Crystal, Space group, lab value, Theory, Volume [Å³/atom]
TiInO3, #161, -, GGA-PBE, 11.8
Pt3Au, Pm-3m, -, EAM (force field), 16.1
NbVO5, #8, -, r2SCAN+D3(BJ)-ATM, 13.0
ordered Hg0.5Zn0.5Te, #115, -, Stillinger-Weber (force field), 30.9
Mo2WO9, P-3m1, -, GGA-PBEsol, 13.6
NiCu2, I4/mmm, -, GGA-PBEsol, 11.0
wolframite-type scandium orthotantalate, -, -, MACE-MPA-0+D3(BJ) (machine-learned potential), 11.8
zinc aluminate spinel, #227, volume 9.46 Å³/atom (diffraction), MACE-MPA-0+D3(BJ) (machine-learned potential), 9.6